{"compound": "PdTeSe", "space_group": "P3m1", "system": "neutral Pd on the Se site (Pd_Se), 27-site supercell, all Δμ = 0 relative to the elemental phases", "method": "r²SCAN", "remark": "doubtful: it includes the strain energy of another functional's geometry", "ΔEf [eV]": -0.03}
{"compound": "Hf3Ge2", "space_group": "P4/mbm", "method": "r²SCAN", "DOS near EF (about ±0.2 eV) [states/eV per atom]": 0.602}
{"compound": "L12 Cu3Au", "system": "neutral N interstitial defect (N_i), Au-rich case, periodic cell with 32 atoms", "method": "GGA-PBE", "remark": "doubtful", "ΔEf [eV]": 1.87}
{"compound": "V3TiO8", "space_group": "P2/m", "system": "substitutional Sc on the vanadium site (Sc_V) (site 2 of 2), x_Sc = 16.7%", "method": "GGA-PBEsol", "DOS near EF (about ±0.4 eV) [states/eV per atom]": 0.351, "near-EF spin polarization [%]": 72.75, "total magnetic moment per cell [Bohr magnetons]": 4, "maximum atom-resolved spin moment [Bohr magnetons]": 0.826}
{"compound": "PdPtNi2Ge2Si2", "space_group": "Pm", "method": "GGA-PBE", "remark": "doubtful: it includes the strain energy of another functional's geometry", "enthalpy of formation [eV per atom]": -0.42}
{"compound": "ZrHf5C3N3", "space_group": "Cm", "method": "PET-MAD-S 1.6 (machine-learned potential)", "G_VRH [GPa]": 163.0, "E_VRH [GPa]": 390.5, "Γ-point frequency of the computational cell's topmost phonon branch [1/cm]": 632.8, "formation energy referenced to the C2/m phases of ZrHf5N6 and ZrHf5C6 [meV/atom]": -72.87, "Voigt-Reuss-Hill Poisson ratio ν_VRH": 0.198, "longitudinal wave velocity of the polycrystalline aggregate [km/s]": 5.984}
{"compound": "(110) BiLiPd2 surface", "space_group": "Fm-3m", "system": "4.6 Å thick film", "method": "GGA-PBEsol", "DOS near EF (about ±0.2 eV) [states/eV per atom]": 0.413}
{"compound": "(001) CrB-type NbB surface", "system": "4.7 Å thick film", "experimental value": "NbB (Cmcm): work function = 3.58 eV (extrapolated to 0 K from linear high-temperature dependence)", "method": "GGA-PBE", "WF [eV]": 3.67}
{"compound": "Al4In2Ga2Te3Se5", "space_group": "Pm", "method": "r2SCAN+D3(BJ)", "enthalpy of formation [eV per atom]": -0.60}
{"compound": "Ta2NaKO6", "space_group": "P4/mmm", "system": "substitutional W on the Ta site (W_Ta), 1 out of 6", "method": "GGA-PBE", "lattice parameter a [Å]": 3.995, "cell length c [Å]": 7.982, "average bond length at the dopant site (6 nearest neighbors) [Å]": 1.960, "per-atom volume change ΔV/V0 [%]": -0.786}
{"compound": "(11-20) MgGeN2 surface", "space_group": "P3m1", "system": "8.1 Å thick film", "method": "PET-OMat-S (machine-learned potential)", "surface formation energy [J/m²]": 1.10}
{"compound": "CoFeSi2", "space_group": "P2_1", "method": "r²SCAN", "remark": "doubtful: it includes the strain energy of another functional's geometry", "enthalpy of formation [eV per atom]": -0.41}
{"compound": "SbPO4", "space_group": "P21/m", "method": "r²SCAN", "calculated E_gap [eV]": 4.39}
{"compound": "(100) Ni2BaP2 surface", "space_group": "I4/mmm", "system": "5.9 Å thick film", "method": "GGA-PBE", "DOS near EF (about ±0.2 eV) [states/eV per atom]": 0.636}
{"compound": "α-Cr", "system": "neutral vacancy (V_Cr), 32-site supercell, all Δμ = 0 relative to the elemental phases", "experimental value": "Cr (Im-3m): vacancy formation energy = 2 eV (give or take 0.2, from 296 to 2,049 K, by positron annihilation)", "method": "rev-vdW-DF2", "remark": "doubtful: it includes the strain energy of another functional's geometry", "ΔEf [eV]": 2.83}
{"compound": "GaInSSe", "space_group": "Cm", "system": "freestanding sheet, 1L", "method": "PBE0@PBE", "calculated lowest direct bandgap [eV]": 3.394}
{"compound": "(11-20) GaInN2 surface", "space_group": "P3m1", "system": "5.0 Å thick film", "method": "HSE06@PBE", "valence band maximum below the vacuum level [eV]": 6.12}
{"compound": "(001) Co2GeSi surface", "space_group": "P2_1", "system": "8.9 Å thick film", "method": "GGA-PBEsol", "WF [eV]": 4.63}
{"compound": "(110) KCs surface", "space_group": "P4/mmm", "system": "12.2 Å thick film", "method": "GGA-PBEsol", "WF [eV]": 2.25}
{"compound": "ZrHfO4", "space_group": "Pc", "method": "HSE06@PBE", "calculated E_gap [eV]": 5.87}
{"compound": "HfZrTa2O8", "space_group": "I-4", "method": "GGA-PBE", "remark": "doubtful", "DOS near EF (about ±0.4 eV) [states/eV per atom]": 0.608}
{"compound": "Ni6GeSi", "space_group": "P4/mmm", "system": "neutral missing Ge atom (V_Ge), 32-site supercell, all Δμ = 0 relative to the elemental phases", "method": "PET-OMat-S (machine-learned potential)", "ΔEf [eV]": 2.88}
{"compound": "Hf3Si2", "space_group": "P4/mbm", "method": "r2SCAN+rVV10", "DOS near EF (about ±0.2 eV) [states/eV per atom]": 0.624}
{"compound": "rock-salt GeC", "space_group": "Fm-3m", "system": "(001) surface, 15.2 Å film", "method": "r2SCAN+D3(BJ)", "DOS near EF (about ±0.2 eV) [states/eV per atom]": 0.377}
{"compound": "(11-20) Al3As2Sb surface", "space_group": "P3m1", "system": "10.3 Å thick film", "method": "r²SCAN", "surface formation energy [J/m²]": 0.70}
{"compound": "NbTa2HfC4", "space_group": "Cmmm", "system": "substitutional Zr on the Ta site (Zr_Ta), x_Zr = 25%", "method": "GGA-PBEsol", "DOS near EF (about ±0.4 eV) [states/eV per atom]": 0.303}
{"compound": "(10-10) epsilon-TaN surface", "space_group": "P-62m", "system": "15.0 Å thick film", "experimental value": "TaN (phase not stated): work function = 4.3 eV (film, approximate, gate metal)", "method": "GGA-PBE", "WF [eV]": 3.38}
{"compound": "(010) SnHfO4 surface", "space_group": "P2_1/c", "system": "4.8 Å thick film", "method": "GGA-PBE", "valence band maximum below the vacuum level [eV]": 7.72}
{"compound": "Sb4S3Se3", "space_group": "Pmn21", "method": "LDA", "hole conductivity effective mass (directional harmonic mean) [m0]": 0.877}
{"compound": "TiZrSi2Ge2", "space_group": "P2", "system": "substitutional Sc on the Zr site (Sc_Zr) (next to 6 Ge and 4 Si), 1 out of 4", "method": "GGA-PBEsol", "substitution energy E_sub [eV]": 0.41}
{"compound": "(110) rock-salt BaTe surface", "system": "14.7 Å thick film", "experimental value": "BaTe (cubic, Fm-3m): electron affinity = 1.43 eV (298 K)", "method": "HSE", "CBM depth below vacuum [eV]": 2.39}
{"compound": "NiH", "system": "(001) surface slab, t ≈ 11 Å, outermost Ni atoms replaced with V", "method": "GGA-PBEsol", "WF [eV]": 4.27}